formula & symmetry & method & atomic volume [Å³/atom] & lab value \\
\hline
Ba3AcAs3 & R3c & r²SCAN+rVV10 & 34.0 & - \\
KCo2P2O8 & R-3 & DFT (r2SCAN) & 12.8 & - \\
Zr2N2Se & P-3m1 & DFT (r2SCAN) & 15.4 & - \\
Mg2Mn3Fe7O16 & Cm & r²SCAN+U & 10.9 & - \\
NH4Cl & P4/nmm & DFT-PBE & 11.1 & - \\
Cu2ZnSnS4 & I-4 & r²SCAN+rVV10 & 19.6 & volume 20.02 Å³/atom (293 K, diffraction) \\
Al3ErO6 & C2/c & DFT-PBE & 10.8 & - \\
Al2NiRe & I4/mmm & DFT (r2SCAN) & 13.0 & - \\
VMnLiO4F & P-1 & r²SCAN+U & 11.9 & - \\
ZrMnCoRh & F-43m & DFT (r2SCAN) & 15.2 & - \\
Rh2LiB2 & Fddd & DFT (r2SCAN) & 13.4 & - \\
Ga4HgSb4Se & R3m & hybrid DFT (HSE06) & 29.0 & - \\
cubic BiLi3 & - & r²SCAN+rVV10 & 18.6 & - \\
güggenite (MgCu2O3) & - & DFT (r2SCAN) & 10.0 & volume 9.94 Å³/atom (diffraction) \\
TmScS2 & P-3m1 & DFT-PBE & 19.3 & - \\
Ir6TaZrB2 & Fm-3m & DFT (r2SCAN) & 14.1 & - \\